First-principles data

Q: What does PBE give for Zn3PbSe2Te2 (R3m)?
A: The mass per unit volume is 5.340 g/cm3, the mean nearest-neighbour (NN) spacing is 2.610 Å, the lattice parameter a is 4.198 Å, the unit-cell parameter c is 49.92 Å and the mean bond length between the Zn site and its 6 nearest neighbours is 3.303 Å.

Q: What does Stillinger-Weber (force field) give for Hg2SSe (P3m1) (-1.2% equibiaxial strain in (0001))?
A: The cell volume per atom is 26.2 Å^3/atom.

Task: estimate the rigid-ion Morse (force field) result for GeSi3O8 (C2) (-1.5% biaxial strain in the (001) plane).
Answer: strain-induced change in total energy 0.925 meV/atom and mean biaxial stress (tension positive) -0.745 GPa

Task: estimate the LAK result for Al2PAs (R3m).
Answer: formation energy -0.66 eV/atom

Task: estimate the PBE result for Zr2Ni8AgGa (R3m) (-1% biaxial strain in the (0001) plane).
Answer: near-Fermi-level density of states (DOS, window half-width ≈ 0.4 eV) 0.761 states/eV per atom, strain-induced change in total energy 2.666 meV/atom and mean biaxial stress (tension positive) -3.158 GPa

Q: What does PW91 give for Zn3SSeTe (P3m1) (remark: without LO-TO splitting)?
A: The highest Γ-point phonon frequency is 300 1/cm.

Task: estimate the SCAN result for a sheet of PbBi2Se4 (+3% uniaxial strain in its plane, at right angles to a shortest lattice vector, other dimensions held).
Answer: hole effective mass (harmonic mean over directions) 0.773 m_0, strain-induced change in total energy 5.136 meV/atom and uniaxial membrane stress (negative in compression) 2.556 N/m

Q: What does PBE+SOC give for AlGaP2 (Pmc21) (shear strain of +2.25% between the [010] and [001] directions)?
A: The hole effective mass (harmonic mean over directions) is 0.365 m_0.

Q: What does HSE06 give for LaYTi2O6 (P4/mmm)?
A: The theoretical band gap Eg is 0.00 eV.

Q: What does rev-vdW-DF2 give for VPtTe4 (P2/m) (at 2 GPa)?
A: The near-Fermi-level density of states (DOS, window half-width ≈ 0.2 eV) is 0.574 states/eV per atom, the spin polarization near the Fermi level is 43.94 % and the largest on-site spin moment is 1.519 μB.

Task: estimate the PET-MAD-S 1.6 (machine-learned potential) result for SnGeSi4N8 (Pm) (-1.5% equibiaxial strain in (001)).
Answer: cell volume per atom 11.5 Å^3/atom

Q: What does PET-OMat-S (machine-learned potential) give for Al3PAs2 (P3m1) (remark: without LO-TO splitting)?
A: The highest Γ-point phonon frequency is 441 1/cm.

Q: What does HSE06@PBE give for a two-dimensional structure of Sb2Se2Te?
A: The electron affinity (EA) is 4.49 eV.

Task: estimate the GLLB-SC result for Zn4SSe2Te (P3m1) (+1.6% biaxial strain in the (0001) plane).
Answer: hole effective mass (harmonic mean over directions) 0.310 m_0

Task: estimate the LDA result for IrO2 (Fm-3m) (on the lattice of HfO2).
Answer: near-Fermi-level density of states (DOS, window half-width ≈ 0.2 eV) 0.474 states/eV per atom, mean Fermi velocity ⟨vF⟩ 4.613 10⁵ m/s and largest on-site spin moment 0.000 μB

Task: estimate the PBEsol result for SnSi3CGe3 (Amm2) (+2% [010] uniaxial strain, lateral dimensions fixed).
Answer: mean nearest-neighbour (NN) spacing 2.242 Å, shortest Ge–neighbor distance in the first coordination shell 2.399 Å and largest Ge–ligand distance in the first coordination shell 2.671 Å

Q: What does PET-OMat-S (machine-learned potential) give for NiCo2Ru6Nb3 (Pmm2)?
A: The Hill-averaged shear modulus GH is 107.1 GPa, the E_Hill is 279.5 GPa, the Voigt-Reuss-Hill Poisson ratio ν_VRH is 0.305, the aggregate compressional wave velocity VP is 6.028 km/s, the polycrystalline shear wave velocity is 3.195 km/s and the Debye temperature from elastic wave velocities is 441.1 K.

Task: estimate the SevenNet-l3i5 (machine-learned potential) result for AlGaCu (Fmmm) ((001) in-plane biaxial strain of +3%, no out-of-plane cell relaxation) (remark: doubtful: it relaxed to a cell whose proportions differ from the given one's by over 8%).
Answer: strain-induced change in total energy 15.20 meV/atom and mean biaxial stress (tension positive) 4.877 GPa

Task: estimate the PW91 result for a two-dimensional structure of GeP (isotropic in-plane strain of +2.4%) (remark: doubtful).
Answer: hole effective mass (harmonic mean over directions) 1.722 m_0

Task: estimate the PBEsol result for wurtzite GaN (P63mc) ([11-20] axis strained uniaxially by +1%) (remark: without LO-TO splitting).
Answer: highest Γ-point phonon frequency 675 1/cm
Experimentally, unstrained GaN (P63mc) has a highest zone-centre phonon of 692 cm⁻¹ (300 K, inelastic x-ray scattering).

Task: estimate the PBE result for Al3GaN4 (P3m1) (at 3 GPa).
Answer: cell volume per atom 10.7 Å^3/atom

Q: What does r2SCAN give for Pb2V2O7 (Fd-3m) (remark: doubtful: it includes the strain energy of another functional's geometry)?
A: The formation energy is -2.01 eV/atom.
When Pb2V2O7 (P21/c) is measured, the formation enthalpy is -509.9 kcal/mol, or -2.01 eV/atom (powder, 298.15 K, from the elements, solution calorimetry).

Task: estimate the PBEsol result for RuCo3GeSi3 (R3) (remark: doubtful: it includes the strain energy of another functional's geometry).
Answer: formation energy -0.57 eV/atom

Task: estimate the PBE result for beta-Zn2P2O7 (C2/m).
Answer: electron effective mass 0.41 m_0

Q: What does PBE give for ZnSn3O4 (Pm-3m)?
A: The near-Fermi-level density of states (DOS, window half-width ≈ 0.2 eV) is 0.237 states/eV per atom.

Task: estimate the LDA result for Ti5CN4 (C2/m).
Answer: cell volume per atom 9.2 Å^3/atom

Q: What does MACE-MPA-0 (machine-learned potential) give for Cd2AsI (R-3m)?
A: The Hill-averaged shear modulus GH is 6.09 GPa, the E_Hill is 17.34 GPa, the elastic stiffness constant C11 is 59.70 GPa, the elastic stiffness constant C12 is 33.46 GPa, the elastic stiffness constant C13 is 24.31 GPa and the elastic stiffness constant C33 is 59.71 GPa.

Task: estimate the SevenNet-l3i5 (machine-learned potential) result for Ba2CdB6O12 (R-3).
Answer: cell volume per atom 12.8 Å^3/atom

Q: What does PBEsol give for Ge3S2Se (P-3m1)?
A: The elastic stiffness constant C44 is 73.58 GPa, the Voigt-Reuss-Hill Poisson ratio ν_VRH is 0.203, the aggregate compressional wave velocity VP is 5.257 km/s, the polycrystalline shear wave velocity is 3.209 km/s and the Debye temperature from elastic wave velocities is 389.8 K.

Task: estimate the AM05 result for Al3TaHfC4 (P-6m2).
Answer: near-Fermi-level density of states (DOS, window half-width ≈ 0.4 eV) 0.133 states/eV per atom

Task: estimate the r2SCAN result for Ti4NbN5 (I4/m) (+3% biaxial strain in the (001) plane).
Answer: near-Fermi-level density of states (DOS, window half-width ≈ 0.2 eV) 0.398 states/eV per atom, strain-induced change in total energy 32.29 meV/atom and mean biaxial stress (tension positive) 16.49 GPa

Q: What does GW (G0W0 from PBE) give for Mo4Se3Te5 (Pm)?
A: The theoretical Eg (direct) is 1.040 eV.